Computed values

HSEsol+SOC predicts that rutile tungsten dioxide (+1% biaxial strain in (100), no Poisson relaxation) has a computed VBM–CBM gap of 0.00 eV.
HSE gives orthorhombic V6Al2C in Immm, orthorhombic a computed VBM–CBM gap of 0.00 eV.
optPBE-vdW gives tetragonal YZr2Al in P4/mmm, tetragonal a computed VBM–CBM gap of 0.00 eV.
HSE predicts that MgZnSi2Sb2P2 in C2 has a computed VBM–CBM gap of 1.08 eV.
DD-RSH-CAM gives cubic perovskite RbZnF3 in Pm-3m a computed VBM–CBM gap of 10.54 eV.
rMGGAC predicts that cubic KLi3O2 in Pn-3m, cubic has a computed VBM–CBM gap of 3.17 eV.
HSE gives tetragonal Rb2AgNbO4 in I-4, tetragonal a computed VBM–CBM gap of 3.67 eV.
GGA-PBEsol predicts that rhombohedral BeCd4Se5 in R3m, rhombohedral has a computed VBM–CBM gap of 0.70 eV.
HISS gives alpha-SnS in Pnma (-1% uniaxial strain along [001]) a computed VBM–CBM gap of 1.53 eV. Measurements on unstrained SnS (orthorhombic, Pnma) find a band gap of 1.08 eV (single crystal, 300 K, indirect, optical absorption).
HSE gives monoclinic magnesium cyanamide in C2/m, monoclinic a computed VBM–CBM gap of 5.05 eV.
DFT-LDA predicts that trigonal Pd2Tl3 in P-3m1, trigonal has a computed VBM–CBM gap of 0.00 eV.
HSE gives cubic hafnium oxide in Pa-3, cubic a computed VBM–CBM gap of 5.55 eV. Measurements on HfO2 (phase not stated) find a band gap of 5.8 eV (approximate value).
PBEsol+DMFT gives A15 V3Ge in Pm-3n, cubic (+2.4% shear, axes [001] and [110]) a computed VBM–CBM gap of 0.00 eV. Experimentally, unstrained V3Ge (Pm-3n) has a band gap of 0 eV (a metal, no gap).
HSE predicts that K2BaMo2O8 in R-3m (+2% uniaxial strain along [1-100], other dimensions held) has a computed VBM–CBM gap of 5.98 eV.
r2SCAN+SOC gives orthorhombic Cu2HgGeSe2Te2 in Fmm2, orthorhombic (under biaxial strain of -1.6% in the (010) plane) a computed VBM–CBM gap of 0.00 eV.
HSE gives InGa3P2Sb2 in R3m (on the lattice of InGa3As2Sb2) a computed VBM–CBM gap of 0.00 eV.
rMS-RPBEl gives cubic niobium monoxide in Pm-3m, cubic a computed VBM–CBM gap of 0.00 eV. When it is measured, the band gap is 0 eV (NaCl type, a metal, no gap).
DD-PBE0 gives cubic ZrAuGa in F-43m, cubic (uniaxial strain ε = +0.75% along [001]) a computed VBM–CBM gap of 0.74 eV.
HSE12s gives orthorhombic La4IrIn3 in Pmm2, orthorhombic a computed VBM–CBM gap of 0.00 eV.
r²SCAN predicts that triclinic CuMg2As2O8 in P-1, triclinic has a computed VBM–CBM gap of 1.78 eV.
GGA-PBEsol gives tetragonal K4H3F in I4/mmm, tetragonal (under an applied pressure of 1.5 GPa) a computed VBM–CBM gap of 3.51 eV.
AM05 gives rhombohedral MgIn2SiO6 in R-3, rhombohedral a computed VBM–CBM gap of 2.23 eV.
HSE gives A15 Nb3Si in Pm-3n (+1% uniaxial strain along [110], other dimensions held) a computed VBM–CBM gap of 0.00 eV. Experimentally, unstrained Nb3Si (Pm-3n) has a band gap of 0 eV (a metal, no gap).
B3LYP+SOC predicts that Ga8TeSe7 in P3m1 (+0.75% uniaxial strain along [11-20]) has a computed VBM–CBM gap of 1.39 eV.
DD-PBE0 gives orthorhombic silicon disulfide (uniaxial strain ε = -2.25% along [010]) a computed VBM–CBM gap of 4.49 eV.
TPSS predicts that monoclinic Nb4C2SeSTe2 in Cm, monoclinic has a computed VBM–CBM gap of 0.00 eV.
HSE predicts that trigonal BaIrSiO6 in P312, trigonal (uniaxial [11-20] strain of +2%, laterally clamped) (remark: doubtful) has a computed VBM–CBM gap of 0.95 eV.
optB88-vdW predicts that orthorhombic Ca4RuIrRh2N4 in Fmmm, orthorhombic has a computed VBM–CBM gap of 0.00 eV.
rev-vdW-DF2 gives monoclinic Hf2ZrS2Se4 in C2/m, monoclinic (under biaxial strain of -3% in the (001) plane) a computed VBM–CBM gap of 0.15 eV.
DFT-LDA predicts that trigonal In5AlP4As2 in P3m1, trigonal (under biaxial strain of +2.4% in the (0001) plane) has a computed VBM–CBM gap of 0.15 eV.
LDA (VWN) gives hexagonal ZrTiCSe in P-6m2, hexagonal a computed VBM–CBM gap of 0.00 eV.
HSE gives trigonal Ni8Li3Cu in P-3m1, trigonal a computed VBM–CBM gap of 0.00 eV.